Calculated properties

With r2SCAN, we obtain for Au<sub>8</sub>Li in I4/mmm (on the lattice of Pt8Li) an electronic density of states near the Fermi level (within about 0.2 eV) of 0.233 states/eV per atom, a polycrystalline shear modulus in the Voigt-Reuss-Hill approximation of 49.75 GPa, a Young's modulus (Voigt–Reuss–Hill average) of 141.1 GPa, an elastic stiffness constant C<sub>11</sub> of 383.5 GPa, an elastic stiffness constant C<sub>12</sub> of 214.2 GPa and an elastic stiffness constant C<sub>13</sub> of 266.0 GPa.

Calculations on ZrOs2Sn in Fm-3m with HSE06 yield a calculated smallest direct gap of 1.204 eV.

With r2SCAN-L, we obtain for PtGe<sub>2</sub> (platinum digermanide) in Pnnm a volume per atom of 18.1 Å3/atom. Experimentally, PtGe2 (Pnnm) has a volume of 17.39 Å³/atom (diffraction).

Calculations on VTi<sub>5</sub>C<sub>6</sub> in C2/m with PET-MAD-S 1.6 (machine-learned potential) yield a bulk modulus B<sub>0</sub> of 247 GPa.

With r2SCAN, we obtain for Au8In in I4/mmm a lattice constant a of 8.769 Å, a cell length c of 4.198 Å, a ρ of 17.39 g/cm³, a mean nearest-neighbour distance of 2.922 Å, a shortest In nearest-neighbour distance of 2.924 Å and a longest In–X distance (X = first-shell neighbor) of 2.946 Å.

With SevenNet-0 (machine-learned potential), we obtain for RbMoTeO6 in P-31c a volume per atom of 17.3 Å3/atom.

With HSE06, we obtain for CuGe<sub>2</sub>As<sub>3</sub> in Cc (at 2 GPa) a calculated VBM–CBM gap of 0.27 eV.

Calculations on MnN (manganese mononitride) in I4/mmm (-1% biaxial strain in the (100) plane) with mBEEF yield a net magnetization of 0.00 μB/atom.

Calculations on Hf<sub>2</sub>NiSi<sub>2</sub> in C2/m (+2.4% biaxial strain in the (001) plane, other dimensions held) with HSE06 yield an electronic density of states near the Fermi level (within about 0.2 eV) of 0.367 states/eV per atom, a ΔE vs. the undeformed cell of 20.62 meV/atom and a direction-averaged in-plane stress σ<sub>ip</sub> (positive for tension) of 8.453 GPa.

With GFN1-xTB (tight binding), we obtain for face-centered cubic palladium (+1.5% biaxial strain in the (111) plane) a ΔE vs. the undeformed cell of 2.131 meV/atom and a direction-averaged in-plane stress σ<sub>ip</sub> (positive for tension) of 1.562 GPa.

Calculations on CaIn<sub>2</sub>Bi in P4/mmm with r2SCAN yield a lattice constant a of 4.621 Å, a cell length c of 5.271 Å, a ρ of 7.064 g/cm³ and a mean nearest-neighbour distance of 3.267 Å.

With r2SCAN, we obtain for In<sub>6</sub>AlGaSb<sub>8</sub> in Amm2 an E<sub>form</sub> of -0.24 eV/atom.

Calculations on SrPbIn<sub>2</sub>Al<sub>2</sub>Te<sub>8</sub> in P422 with OFR2 yield an E<sub>form</sub> of -0.66 eV/atom.

With PBEsol, we obtain for Hg<sub>2</sub>GeTe<sub>4</sub> in I-4 (remark: doubtful: the gap is so narrow that the bands may be inverted) a harmonic mean of the directional hole effective masses of 0.082 m0. As measured, Hg2GeTe4 (I-4) has a hole mass of 0.21 m_e (polycrystal, 323 K, density-of-states mass from Seebeck and Hall data).

With SevenNet-l3i5 (machine-learned potential), we obtain for RbClF in I4/mmm an E<sub>form</sub> of -1.85 eV/atom.

Calculations on L12 PdCu3 in Pm-3m with HSE12s yield a speed of sound (longitudinal, polycrystalline) of 4.338 km/s, a polycrystalline shear wave velocity of 1.983 km/s and a Debye temperature from elastic constants of 283.7 K. In the lab, PdCu3 (disordered fcc (A1), Fm-3m) shows a Debye temperature of 323 K (calorimetric).

With SevenNet-l3i5 (machine-learned potential), we obtain for Ag<sub>4</sub>AlGa<sub>3</sub>Se<sub>8</sub> in C2 a volume per atom of 25.7 Å3/atom.

With LDA, we obtain for RbMnTe2 in I-4m2 an E<sub>form</sub> of -0.30 eV/atom.

With SCAN, we obtain for scheelite-type calcium molybdate (remark: doubtful) a harmonic mean of the directional hole effective masses of 2.128 m0.

With MS-PBEl, we obtain for C7H10O5 in P21 (at 6 GPa) an electron effective mass of 4.46 m0.

Calculations on Pt<sub>3</sub>Cu<sub>2</sub> in R-3m (at 10 GPa) with HSE06 yield a volume per atom of 13.4 Å3/atom.

With PBEsol+DMFT, we obtain for IrCoCu2Al6 in P3m1 a largest lasting magnetic moment of any d shell in the paramagnetic regime of 0.057 μ_B, an instantaneous d-shell moment (maximum over sites) of 1.302 μ_B and a quasiparticle mass enhancement of 1.086.

Calculations on delta-gallium selenide in P6<sub>3</sub>mc (+3% shear strain between [1-100] and [11-20]) with r2SCAN+D3(BJ) yield a calculated smallest direct gap of 1.419 eV. Measurements on GaSe (P63mc) find a band gap of 3.0 eV (film, 2 layers, 77 K, scanning tunnelling spectroscopy).

Calculations on In2Al3P5 in R3m with r2SCAN yield an E<sub>form</sub> of -0.57 eV/atom.